First-principles data

compound & symmetry & system & method & mean atomic volume [Å³ per atom] & experimental value \\
\hline
SnO & Pca21 & at 2 GPa & r2SCAN+rVV10 & 18 & SnO (P4/nmm) at ambient pressure: volume = 17.48 Å³/atom (diffraction) \\
orthorhombic Sn2Ag & Pnnm & - & DFT-PBEsol & 25 & - \\